Computed values

With GGA-PBEsol, we obtain for the (11-20) face of rhombohedral GaN (gallium nitride) (space group R-3m) (7.9-Å-thick slab) a work function of 4.64 eV. Experimentally, GaN (P63mc) has a work function of 4.1 eV. With SevenNet-l3i5+D3(BJ) (machine-learned potential), we obtain for monoclinic GeSi3O8 (space group P2/m) an energy of formation of -2.47 eV/atom. With GGA-PBE, we obtain for a neutral vacant indium site (VIn) in monoclinic H2InCrO4 (space group Pm) (32-atom simulation cell) a mean outward shift of the defect site's first shell of neighbours of 0.131 Å and a largest shift of a host atom of 0.309 Å. Calculations on cubic Ca4SiBr4 (space group P-43m) with DFT-LDA yield a hole mass (harmonic mean over directions) of 0.434 m_e. Calculations on silver-site gold (AuAg) in cubic Li2AgSn (space group F-43m) (1-in-8 replacement) with r²SCAN yield a density of states within about 0.4 eV of the Fermi level of 0.250 states/eV per atom. With r²SCAN, we obtain for a thin (010)-oriented layer of IrPt (t ≈ 8 Å, outermost Ir atoms replaced with Ag) a work function of 4.85 eV. With PET-OMAD-S (machine-learned potential), we obtain for the (101) surface of beta-Sn (space group I41/amd) (5.7 Å film) a surface energy of 0.34 J/m2. In experiments on Sn (I41/amd), the mean surface energy is 0.685 J/m² (solid-vapour, at the melting point). Calculations on CuPt-ordered InGaP2(11-20) surface (4.1-Å-thick slab) with HSE06@PBE yield an electron affinity of 3.35 eV. Calculations on monoclinic InGa2Al3As6(010) surface (space group Cm) (18.3-Å-thick slab) with GGA-PBEsol yield an ionization energy of 5.14 eV. Calculations on hexagonal LuHf2Zr (space group P-6m2) with GGA-PBEsol yield a lowest optical phonon at the zone centre (negative if imaginary) of 54.35 cm⁻¹. With r²SCAN, we obtain for cubic TiNi2Al(110) surface (space group Fm-3m) (8.3-Å-thick slab) (remark: doubtful: it includes the strain energy of another functional's geometry) a surface energy of 2.00 J/m2. With AM05, we obtain for the (100) surface of HfPtGe2 (space group Pmn21) (5.7 Å film) (remark: doubtful: it includes the strain energy of another functional's geometry) a surface energy of 1.53 J/m2. Calculations on the (010) surface of Pb3Cd2Se5 (space group C2/m) (6.0 Å film) with PET-MAD-S 1.6 (machine-learned potential) yield a surface energy of 0.16 J/m2. Calculations on a neutral P vacancy in Al4As3P (space group P-43m) (32-atom cell) with GGA-PBEsol (remark: doubtful) yield a net spin moment of the cell of 0.338 μB and a largest spin moment on one atom of 0.014 μB. Calculations on Cd substituting for Al (site 2 of 5) in GaAl5N5P (space group P3m1) (1 in 15) with PET-MAD-S 1.6 (machine-learned potential) yield a substitution energy of 4.03 eV. Calculations on a (100) film of ZnO (about 11 Å thick) with rev-vdW-DF2 yield an electron affinity of 4.87 eV. Calculations on tetragonal NiFe(110) surface (space group P4mm) (5.3-Å-thick slab) with GGA-PBE yield a work function of 4.62 eV. Calculations on zinc blende cadmium telluride(110) surface (4.6-Å-thick slab) with GGA-PBEsol yield an ionization energy of 5.36 eV. In experiments on the (110) surface of CdTe (F-43m), the ionisation energy is 5.8 eV ((110) face). Calculations on the (100) surface of K4NaCl5 (space group C2/m) (19.1 Å film) with PBE+D3(BJ) yield an electron affinity of 1.08 eV. Calculations on a neutral N vacancy (site 1 of 3) in Zr6CN5 (space group P-3m1) (36-atom cell, from the pure elements) with r²SCAN (remark: doubtful) yield a defect formation energy of 3.46 eV. Calculations on an ultrathin sheet of 1T-hafnium diselenide (5 ML) with PBE+D3(BJ) yield a mean distance to the nearest neighbour of 2.670 Å, a height between the outermost atoms of 27.49 Å and a mean spacing of the layers of 6.077 Å. Calculations on hexagonal NbMoN2(11-20) surface (space group P-6m2) (4.4-Å-thick slab) with GGA-PBEsol yield a density of states within about 0.2 eV of the Fermi level of 0.692 states/eV per atom. With PET-OMat-S (machine-learned potential), we obtain for monoclinic W5Mo2 (space group C2/m) a shear modulus (Hill average) of 136.0 GPa, a Young's modulus (Hill average) of 351.4 GPa, a Poisson's ratio (Hill average) of 0.292, a longitudinal speed of sound in a polycrystal of 5.309 km/s, a transverse speed of sound in a polycrystal of 2.879 km/s and an elastic Debye temperature of 379.1 K. Calculations on luzonite-type InGa3P4 with GGA-PBEsol (remark: doubtful) yield a shear modulus (Hill average) of 45.80 GPa, a Young's modulus (Hill average) of 117.4 GPa, a Poisson's ratio (Hill average) of 0.282, a Vickers hardness (empirical estimate) of 6.916 GPa, a longitudinal speed of sound in a polycrystal of 5.881 km/s and a transverse speed of sound in a polycrystal of 3.242 km/s. Calculations on Cu4Al3 (space group R-3m) with GGA-PBEsol yield a volume of 13.2 Å³/atom. With GGA-PBE, we obtain for Ge substituting for As in tetragonal Mn2As (space group P4/nmm) (1 in 8) a density of states within about 0.4 eV of the Fermi level of 0.680 states/eV per atom, a spin polarisation near the Fermi level of -26.32 %, a net spin moment of the cell of 40.66 μB and a largest spin moment on one atom of 3.077 μB. Calculations on spinel CuTi2S4 with DFT-LDA (remark: doubtful) yield a density of states within about 0.4 eV of the Fermi level of 0.459 states/eV per atom. Calculations on monoclinic GaAlSb2(010) surface (space group Cm) (11.2-Å-thick slab) with WC yield a calculated band gap of 0.00 eV. Calculations on a thin (11-20)-oriented layer of ScAlN2 (around 8 Å thick, {110} surface in the parent cubic setting, substitutional In on the outermost Al sites) with PW91 yield a calculated band gap of 0.28 eV. With GGA-PBE, we obtain for rhombohedral PbCdSeTe (space group R3m) (remark: doubtful: the gap is so narrow that the bands may be crossed or inverted) a calculated smallest direct gap of 0.835 eV. With SevenNet-0+D3(BJ) (machine-learned potential), we obtain for a sheet of InGaS2 (space group P63mc) (3 layers) a cleavage energy of 0.29 J/m2. Calculations on a neutral vacant tantalum site (VTa) in trigonal TaWMoN3 (space group P3m1) (24-site supercell, all Δμ = 0 relative to the elemental phases) with DFT-LDA (remark: doubtful: it includes the strain energy of another functional's geometry) yield a defect formation energy of 1.95 eV.